Computed values

PBE run on TaSbO5 (I4mm, tetragonal), at 1.5 GPa finished: a = 5.314 Å, cell length c = 9.209 Å, ρ = 4.888 g cm⁻³, mean nearest-neighbour distance = 1.901 Å, shortest O nearest-neighbour distance = 1.860 Å, largest O–ligand distance in the first coordination shell = 1.930 Å
PBEsol run on Pt6GeSi2 (P-62m), -3% uniaxial strain along [11-20] finished: a = 6.619 Å, cell length c = 3.561 Å, ρ = 16.30 g cm⁻³, mean nearest-neighbour distance = 2.425 Å, shortest Pt nearest-neighbour distance = 2.345 Å, largest Pt–ligand distance in the first coordination shell = 2.895 Å
PBE+U run on VZnK2O4 (Cmc21, orthorhombic) finished: a = 6.018 Å, b-axis lattice constant = 12.26 Å, cell length c = 7.679 Å
PBEsol run on Sn2GeSi3N8 (Pm, monoclinic), -1% biaxial strain parallel to (001) finished: a = 7.951 Å, b-axis lattice constant = 3.056 Å, cell length c = 8.129 Å, ρ = 4.822 g cm⁻³, mean nearest-neighbour distance = 1.787 Å, shortest Ge nearest-neighbour distance = 1.826 Å
PBEsol run on Al6Zn3Nb4Si3 (Pmm2, orthorhombic), +2% biaxial strain parallel to (010) finished: a = 3.777 Å, b-axis lattice constant = 7.346 Å, cell length c = 8.859 Å, ρ = 5.498 g cm⁻³, mean nearest-neighbour distance = 2.628 Å, shortest Zn nearest-neighbour distance = 2.632 Å
PBEsol run on rhombohedral lanthanum aluminium oxide (R-3c, rhombohedral), [0001] axis strained uniaxially by +1% finished: a = 5.342 Å, cell length c = 13.18 Å, ρ = 6.543 g cm⁻³, mean nearest-neighbour distance = 2.018 Å, shortest La nearest-neighbour distance = 2.480 Å, largest La–ligand distance in the first coordination shell = 2.862 Å; vs observed: unstrained LaAlO3 (perovskite, R-3c): a = 3.791 Å (298 K, pseudocubic); unstrained LaAlO3 (rhombohedral perovskite, R-3c): density = 6.51 g/cm³
PBEsol run on scheelite-type silver(I) perrhenate finished: a = 5.341 Å, cell length c = 11.32 Å, ρ = 7.366 g cm⁻³, mean nearest-neighbour distance = 1.874 Å; vs observed: a = 5.377, c = 11.801 Å (295 K, neutron powder diffraction), density = 7.05 g/cm³ (298 K)
PBEsol run on Sr2RuSnO6 (I4/m) finished: a = 5.587 Å, cell length c = 8.117 Å, ρ = 6.436 g cm⁻³, mean nearest-neighbour distance = 2.108 Å, shortest Sn nearest-neighbour distance = 2.051 Å, largest Sn–ligand distance in the first coordination shell = 2.075 Å
PBE run on NbRu2Al (P4/mmm) finished: a = 3.114 Å, cell length c = 6.099 Å, ρ = 9.040 g cm⁻³, mean nearest-neighbour distance = 2.669 Å, shortest Nb nearest-neighbour distance = 2.698 Å, largest Nb–ligand distance in the first coordination shell = 2.698 Å
r2SCAN run on zinc germanium dinitride (Ima2, orthorhombic), at 5 GPa finished: a = 5.480 Å, b-axis lattice constant = 7.083 Å, cell length c = 5.214 Å, ρ = 5.449 g cm⁻³, mean nearest-neighbour distance = 1.840 Å, shortest Zn nearest-neighbour distance = 1.915 Å
PBEsol run on ZrY2Ba (P-6m2, hexagonal), [1-100] axis strained uniaxially by -1% finished: a = 3.508 Å, cell length c = 11.81 Å, ρ = 5.319 g cm⁻³, mean nearest-neighbour distance = 3.320 Å, shortest Ba nearest-neighbour distance = 3.508 Å, largest Ba–ligand distance in the first coordination shell = 3.930 Å
PBE+U run on Ga2Fe9Eu (I41/amd, tetragonal) finished: a = 10.23 Å, cell length c = 6.450 Å
PBEsol run on strontium titanium trioxide (R3m, rhombohedral) finished: a = 5.515 Å, cell length c = 6.757 Å, ρ = 5.136 g cm⁻³, mean nearest-neighbour distance = 2.082 Å, shortest Ti–X distance (X any atom) = 1.922 Å; vs observed: SrTiO3 (isometric, Pm-3m): density = 5.13 g/cm³ (single crystal)
PBE run on Fe6MgP4 (P-6m2, hexagonal) finished: a = 6.575 Å, cell length c = 3.353 Å
PBEsol run on SnSi7C4Ge4 (P3m1, trigonal), at 5 GPa (remark: doubtful: the cells may differ in a second way, such as a distortion that only some of them made, so their differences needn't come from the stated change) finished: a = 2.993 Å, cell length c = 29.71 Å, ρ = 4.711 g cm⁻³, mean nearest-neighbour distance = 2.087 Å, shortest Ge nearest-neighbour distance = 2.461 Å, largest Ge–ligand distance in the first coordination shell = 2.993 Å
PBE run on YMn2O4 (C2/c), -1% biaxial strain in the (001) plane (remark: not the ground state) finished: a = 8.820 Å, b-axis lattice constant = 8.625 Å, cell length c = 6.381 Å, ρ = 4.781 g cm⁻³, mean nearest-neighbour distance = 2.014 Å, shortest Y nearest-neighbour distance = 2.224 Å
LDA run on germanium(II) sulfide (R3m, rhombohedral), -0.75% biaxial strain parallel to (0001) finished: a = 3.709 Å, cell length c = 9.439 Å, ρ = 4.639 g cm⁻³, mean nearest-neighbour distance = 2.534 Å, shortest S nearest-neighbour distance = 2.534 Å, largest S–ligand distance in the first coordination shell = 2.792 Å; vs observed: unstrained GeS (amorphous): density = 3.31 g/cm³
PBEsol run on V2NbTiN4 (P3m1, trigonal), -4.5% biaxial strain parallel to (0001) finished: a = 3.312 Å, cell length c = 9.033 Å, ρ = 5.779 g cm⁻³, mean nearest-neighbour distance = 1.947 Å, shortest V nearest-neighbour distance = 1.912 Å, largest V–ligand distance in the first coordination shell = 2.708 Å
PBE run on TaNb3P4 (Pm), -0.5% uniaxial strain along [001] finished: a = 6.390 Å, b-axis lattice constant = 3.346 Å, cell length c = 6.556 Å, ρ = 7.041 g cm⁻³, mean nearest-neighbour distance = 2.451 Å, shortest Ta nearest-neighbour distance = 2.395 Å
PBEsol run on copper aluminum dioxide (P3m1, trigonal) finished: a = 3.046 Å, cell length c = 5.439 Å, ρ = 4.657 g cm⁻³, mean nearest-neighbour distance = 1.825 Å; vs observed: CuAlO2 (rhombohedral, R-3m): density = 5.104 g/cm³ (X-ray)
rVV10 run on CrMoSe6 (Pm, monoclinic), at 1.5 GPa finished: a = 5.788 Å, b-axis lattice constant = 7.021 Å, cell length c = 6.041 Å, ρ = 4.800 g cm⁻³, mean nearest-neighbour distance = 2.247 Å, shortest Cr nearest-neighbour distance = 2.147 Å
r2SCAN run on HfZrTi2O8 (Cm), -3% uniaxial strain along [010] finished: a = 12.89 Å, b-axis lattice constant = 3.753 Å, cell length c = 6.812 Å, ρ = 5.222 g cm⁻³, mean nearest-neighbour distance = 1.893 Å, shortest Ti nearest-neighbour distance = 1.748 Å
PBE+D3(BJ) run on WTaS2Se2 (P3m1, trigonal), at 2 GPa finished: a = 3.268 Å, cell length c = 12.10 Å, ρ = 8.708 g cm⁻³, mean nearest-neighbour distance = 2.472 Å, shortest Se nearest-neighbour distance = 2.539 Å, largest Se–ligand distance in the first coordination shell = 2.572 Å
PBE run on BaSrFeBiSe6 (F-43m), at 1 GPa finished: a = 10.38 Å, ρ = 5.716 g cm⁻³, mean nearest-neighbour distance = 2.705 Å, shortest Bi nearest-neighbour distance = 2.773 Å, largest Bi–ligand distance in the first coordination shell = 2.773 Å, volumetric change = -2.265 %